Computed values

With r2SCAN, we obtain for orthorhombic Cu4CdSrO6 in Pmm2 ((001) in-plane biaxial strain of +2.4%) a lattice constant a of 4.058 Å, a lattice constant b of 11.01 Å, a lattice constant c of 3.439 Å, a density of 5.948 g/cm³, a mean distance to the nearest neighbour of 1.981 Å and a shortest distance from Cd to its first shell of neighbours of 2.243 Å.

Calculations on trigonal CdAgLaSb2 in P3m1 with HSE06 yield a lattice constant a of 4.693 Å, a lattice constant c of 7.527 Å, a density of 6.972 g/cm³, a mean distance to the nearest neighbour of 2.927 Å, a shortest distance from La to its first shell of neighbours of 3.215 Å and a longest distance from La to its first shell of neighbours of 3.992 Å.

Experiment gives WB (Cmcm) a = 3.135, b = 8.454, c = 3.066 Å (on the paper's own axes). Experiment gives unstrained WB (orthorhombic high-temperature form, Cmcm) a density of 15.73 g/cm³. With r2SCAN, we obtain for beta-WB (uniaxial strain ∥ [001]: +1%) a lattice constant a of 3.155 Å, a lattice constant b of 8.429 Å, a lattice constant c of 3.125 Å, a density of 15.56 g/cm³, a mean distance to the nearest neighbour of 2.102 Å and a shortest distance from W to its first shell of neighbours of 2.328 Å.

Calculations on tetragonal GaCuMg2S4 in I-42m with r2SCAN yield a lattice constant a of 5.490 Å, a lattice constant c of 10.91 Å, a density of 3.132 g/cm³ and a mean distance to the nearest neighbour of 2.334 Å.

With r2SCAN, we obtain for orthorhombic BiSbO3 in Pna21 (uniaxial strain ∥ [100]: +3%) a lattice constant a of 5.708 Å, a lattice constant b of 12.65 Å, a lattice constant c of 4.972 Å, a density of 7.006 g/cm³, a mean distance to the nearest neighbour of 2.020 Å and a shortest distance from Sb to its first shell of neighbours of 1.967 Å.

Calculations on tetragonal CuRh2ScB in P4/mmm with r2SCAN yield a lattice constant a of 4.111 Å, a lattice constant c of 3.969 Å, a density of 8.050 g/cm³, a mean distance to the nearest neighbour of 2.187 Å and a mean distance from Cu to its 2 nearest neighbours of 1.984 Å.

Calculations on tetragonal MoZrN in P4/nmm (uniaxial strain ∥ [110]: +0.5%) with r2SCAN yield a lattice constant a of 3.223 Å, a lattice constant c of 7.793 Å, a density of 8.251 g/cm³, a mean distance to the nearest neighbour of 2.217 Å, a shortest distance from Mo to its first shell of neighbours of 2.190 Å and a longest distance from Mo to its first shell of neighbours of 2.190 Å.

Calculations on monoclinic Ru5Ge in P2/m with r2SCAN yield a lattice constant a of 3.772 Å, a lattice constant b of 3.785 Å, a lattice constant c of 6.089 Å, a density of 11.61 g/cm³, a mean distance to the nearest neighbour of 2.604 Å and a β of the conventional cell of 108.0 °.

Calculations on trigonal Co9TiTa2 in P-3m1 ((0001) in-plane biaxial strain of +3%) with r2SCAN yield a lattice constant a of 5.217 Å, a lattice constant c of 6.104 Å, a density of 10.85 g/cm³, a mean distance to the nearest neighbour of 2.520 Å, a shortest distance from Co to its first shell of neighbours of 2.514 Å and a longest distance from Co to its first shell of neighbours of 2.628 Å.

Calculations on cubic Pd7Ti in Fm-3m with r2SCAN yield a lattice constant a of 7.806 Å, a density of 11.07 g/cm³, a mean distance to the nearest neighbour of 2.760 Å, a shortest distance from Ti to its first shell of neighbours of 2.760 Å and a longest distance from Ti to its first shell of neighbours of 2.760 Å.

In experiments on unstrained CdS (greenockite, hexagonal, P63mc), the density is 4.82 g/cm³. In experiments on unstrained CdS (wurtzite, P63mc), a = 4.135, c = 6.749 Å (298 K). Calculations on wurtzite CdS in P63mc (uniaxial strain ∥ [0001]: +2%) with r2SCAN yield a lattice constant a of 4.137 Å, a lattice constant c of 6.901 Å, a density of 4.690 g/cm³, a mean distance to the nearest neighbour of 2.549 Å, a shortest distance from S to its first shell of neighbours of 2.549 Å and a longest distance from S to its first shell of neighbours of 2.561 Å.

Calculations on monoclinic Pt3TeS5 in Cm (uniaxial strain ∥ [010]: +1.5%) with r2SCAN+D3(BJ) yield a lattice constant a of 11.95 Å, a lattice constant b of 3.682 Å, a lattice constant c of 8.194 Å, a density of 8.140 g/cm³, a mean distance to the nearest neighbour of 2.415 Å and a shortest distance from Pt to its first shell of neighbours of 2.361 Å.